Task: estimate the r²SCAN result for a (12-30)-oriented surface of MoTe (space group P63/m).
Answer: WF 5.1 eV

Task: estimate the r²SCAN result for Hf3Si4SbTe (space group Cmcm).
Answer: mean atomic volume 19 Å3/atom

Q: What does r²SCAN give for GdBiTaV5O18 (space group P1) (remark: the magnetic order is undecided)?
A: The largest atomic magnetic moment is 6.84 Bohr magnetons, the magnetic polarization J is 0.20 T and the magnetic energy difference ΔE = E_other − EFM (lowest-energy other order) is 0.0 meV per magnetic atom.

Task: estimate the a hybrid's calculation of manganese's light (HSE06 ΔSCF on r2SCAN+U's structure, scaled to measurement) result for Ca3Mg3Te2O12 (space group R3).
Answer: luminescence energy of divalent manganese 1.82 eV

Task: estimate the r2SCAN0 result for KZn7Pd7NbF48 (space group P1).
Answer: mean atomic volume 13 Å3/atom

Task: estimate the HSE06+D3 result for BaTiSb2 (space group I-42d).
Answer: net spin moment 0.0 μ_B/atom

Task: estimate the r2SCANh result for Mg11RuW12O48 (space group P2) (treated as non-magnetic).
Answer: theoretical band-gap energy 1.8 eV

Task: estimate the r²SCAN result for a (0001)-oriented surface of LiLa2AsO6 (space group R-3).
Answer: ionization energy 4.9 eV

Task: estimate the PBEsol result for La2OTe2 (space group Ibam).
Answer: compression modulus 64 GPa

Q: What does r²SCAN give for a (1 1 0)-oriented surface of Pr3Pt3Sb4 (space group I-43d) (remark: on (110), nearest to Pr and Pt)?
A: The r2SCAN dissociative adsorption energy of CH4 (adjacent fragments) is 1.08 eV.

Task: estimate the r²SCAN result for ScCoSb (space group F-43m).
Answer: mean atomic volume 19 Å3/atom

Q: What does r2SCAN+rVV10 give for TlNb2S4 (space group R-3m) (treated as non-magnetic)?
A: The theoretical band-gap energy is 0.0 eV.

Q: What does r²SCAN give for Zn21NiIn2Te24 (space group Pm)?
A: The mean atomic volume is 29 Å3/atom.

Q: What does r²SCAN give for zircon-type scandium arsenate?
A: The formation energy is -2.5 eV per atom.

Task: estimate the HSE06 result for ordered Cd0.8Zn0.2S (space group P3m1).
Answer: theoretical band-gap energy 2.3 eV

Q: What does r²SCAN give for ytterbium (space group Fm-3m)?
A: The mean atomic volume is 34 Å3/atom.
In the lab, Yb (P63/mmc) shows a volume of 41.63 Å³/atom (diffraction).

Task: estimate the r2SCAN+rVV10 result for a (1 1 5)-oriented surface of Pd3Cu2Au4Sn (space group Pmmm).
Answer: WF 5.0 eV

Task: estimate the r2SCAN+rVV10 result for orthorhombic ZnSiN2 (space group Pna21).
Answer: mean atomic volume 10 Å3/atom

Task: estimate the r²SCAN result for InAlO3 (space group R3m).
Answer: formation energy -2.5 eV per atom

Q: What does r²SCAN give for PbZnAlF7 (space group C2/c)?
A: The compression modulus is 79 GPa.

Task: estimate the r2SCAN+rVV10 result for the (102) surface of Ba4As2Te (space group Pnma).
Answer: surface energy per unit area 0.6 J/m^2

Task: estimate the r2SCAN+rVV10 result for CsRbNi18In16Sb4 (space group R3m).
Answer: ECS flatness 8.18, percentage of total facet area from the dominant form in the equilibrium morphology 82 %, surface energy weighted by Wulff facet area fractions 0.34 J/m^2 and ECS sphericity 0.48

Task: estimate the r²SCAN result for Cd3In3As2PSe3 (space group Pmm2).
Answer: mean atomic volume 28 Å3/atom

Q: What does an estimate of Eu²⁺'s light (r2SCAN+U ΔSCF and a learned potential's force constants) give for SrMgSi2O6 (space group C2/c)?
A: The estimated energy difference between the Eu(II) absorption and emission maxima is 0.34 eV and the estimated spectral width of the luminescence band of divalent europium at 300 K is 243 meV.